Simulation summary

Formula  Space group  Case  Theory  Remark  Result  experimental value
C1b MnPtSb  -  -  DFT-PBEsol  -  density of states within about 0.2 eV of the Fermi level 0.310 states/eV per atom; mean Fermi velocity 6.915 10⁵ m/s; spin polarisation near the Fermi level 66.79 %; largest spin moment on one atom 3.895 μB  ordered moment 4.02 μB (half-Heusler, for Mn, spin moment only, XMCD sum rules)
bcc iron  -  biaxial ε∥ = +3%, (111) plane  DFT (LDA)  -  volume 11.0 Å³ per atom  unstrained Fe (Im-3m): volume 11.76 Å³/atom (298 K, diffraction)
NaGaSeTe  -  sheet  DFT-PBEsol  doubtful  work function 4.67 eV  -
Lu4Sb3P  Pm-3m, #221  -  DFT-PBEsol  -  formation energy -1.09 eV per atom  -